crystal, symmetry, case, observed, functional, volume per atom [Å³/atom]
Sc3Al2N5, R-3m, -3% biaxial strain in the (0001) plane, -, PBEsol, 9.5
Ni3Cu3Sn2, P-6m2, -, -, PBEsol, 13.1
Ba2TiPbO6, P4/mmm, -, -, revPBE, 15.2
AgCu2Ge, Pm, -1.5% uniaxial strain along [010], -, PBE, 14.7
Hf3MoN4, Cmmm, -, -, PBEsol, 11.0
Ga2B3N4As, Imm2, -, -, r2SCAN, 9.5
La2SSe2, P-6m2, -, -, PET-OMat-S+D3(BJ) (machine-learned potential), 33.9
In3SbTe6, R3m, -, -, PBE+D3(BJ), 30.4
ordered TiNiGe0.5Si1.5, Pm, -, -, PBE, 14.1
B2 NiMn, Pm-3m, -, volume 13.23 Å³/atom (diffraction), rSCAN, 12.4
WSnO4, Pnna, +1.2% biaxial strain in the (010) plane, unstrained WSnO4 (Pnna): volume 13.65 Å³/atom (diffraction), r2SCAN, 14.0
VTiTaC3, I4mm, +1.6% biaxial strain in the (001) plane, -, PET-OMat-S (machine-learned potential), 10.5
Zr2Al, I4/mcm, biaxially strained by -0.8% in the (001) plane, -, PBEsol, 20.3
Ag4NBr, P-43m, -, -, PBEsol, 22.9
ordered In0.8Ga0.2N, R-3m, -, -, PBE, 12.4
Pb2BiTaO6, Pmm2, external pressure of 6 GPa, -, rev-vdW-DF2, 15.5